crystal  symmetry  case  method  result  experimental value
monoclinic In₃Al₂P₃As₂  Cm  -  r2SCAN meta-GGA  unit-cell parameter a 13.60 Å; b 4.103 Å; length of lattice vector c 10.05 Å; angle β between the conventional lattice vectors a and c 119.4 °  -
CoNiTi2O6  R3  -  DFT (PBE)  unit-cell parameter a 5.073 Å; length of lattice vector c 13.89 Å  -
cubic BaSnO3  Pm-3m  In substituting for Ba, 1 in 8  DFT (PBEsol)  unit-cell parameter a 4.143 Å; average distance from the dopant site to its 12 nearest neighbors 2.884 Å; change in cell volume per atom 0.587 %  -
3R-MoSSe  R3m  -  PBE+D3(BJ)  unit-cell parameter a 3.217 Å; length of lattice vector c 18.46 Å; calculated density 6.232 g/cc; mean nearest-neighbour distance 2.444 Å; average interlayer spacing 6.154 Å  -
rhombohedral ordered Zr₀.₅Ti₀.₅C  R3̄m  -  DFT (PBE)  unit-cell parameter a 3.212 Å; length of lattice vector c 15.64 Å; calculated density 5.816 g/cc; mean nearest-neighbour distance 2.244 Å; minimum nearest-neighbour distance 2.220 Å  -
rhombohedral Ca₃P₂O₈  R3̄m  -  DFT (PBEsol)  unit-cell parameter a 5.236 Å; length of lattice vector c 18.58 Å  a = 5.251, c = 18.692 Å (300 K, synchrotron powder X-ray diffraction)
tetragonal CoPtSi₄  P4/mmm  -  DFT (PBEsol)  unit-cell parameter a 3.815 Å; length of lattice vector c 5.798 Å  -
orthorhombic ordered Sn₀.₅Si₀.₅O₂  Cmmm  F_O (next to 1 Si), biaxial ε_∥ = +0.8% on (001) ≡ {001}_tet, 25% F  DFT (PBEsol)  unit-cell parameter a 6.329 Å; b 6.487 Å; length of lattice vector c 2.977 Å; average distance from the dopant atom to the nearest neighboring atom 1.685 Å; change in cell volume per atom 1.249 %  -
CuPt-ordered In₀.₅Al₀.₅P  R3m  Zn_In, 1 in every 13 substituted  DFT (PBE)  unit-cell parameter a 4.027 Å; length of lattice vector c 19.86 Å; average distance from the dopant site to its 4 nearest neighbors 2.382 Å; change in cell volume per atom -1.091 %  -
tetragonal MgCd₂ZnSe₄  I4̄  Al_Mg, 1 in every 4 substituted  DFT (PBE)  unit-cell parameter a 6.057 Å; length of lattice vector c 12.00 Å; average distance from the dopant site to its 4 nearest neighbors 2.466 Å; change in cell volume per atom 0.421 %  -
rhombohedral Ga₅N₂P₂As  R3m  Mg_Ga (site 4 of 5), 20% Mg-doped  DFT (PBE)  unit-cell parameter a 3.581 Å; length of lattice vector c 47.53 Å; average distance from the dopant atom to the nearest neighboring atom 2.029 Å; change in cell volume per atom -0.365 %  -
hexagonal YNiAl  P6̄2m  -  DFT (PBEsol)  unit-cell parameter a 6.875 Å; length of lattice vector c 3.868 Å  a = 7.045, c = 3.845 Å (hexagonal ZrNiAl type, 300 K, powder XRD)
A-type Y₂O₃  -  N_O (6-fold site), +1% biaxial strain in the (0001) plane, 1/18 doping  DFT (PBE)  unit-cell parameter a 3.705 Å; length of lattice vector c 5.852 Å; average distance from the dopant site to its 6 nearest neighbors 2.611 Å; change in cell volume per atom 0.254 %  -
trigonal MgCd₂SeTe₂  P3m1  As_Te (next to 4 Cd), 1 in every 8 substituted  r2SCAN meta-GGA  unit-cell parameter a 4.441 Å; length of lattice vector c 11.07 Å; average distance from the dopant site to its 4 nearest neighbors 2.591 Å; change in cell volume per atom -2.272 %  -
monoclinic HfTiCSi  Pm  In_Si (6-fold site), 1 in every 8 substituted  DFT (PBEsol)  unit-cell parameter a 4.825 Å; b 3.180 Å; length of lattice vector c 7.477 Å; average distance from the dopant site to its 6 nearest neighbors 2.704 Å; change in cell volume per atom 2.058 %  -
orthorhombic Sn₂Si₄C₃Ge₃  Pmm2  -  DFT (PBEsol)  unit-cell parameter a 3.620 Å; b 11.13 Å; length of lattice vector c 5.084 Å  -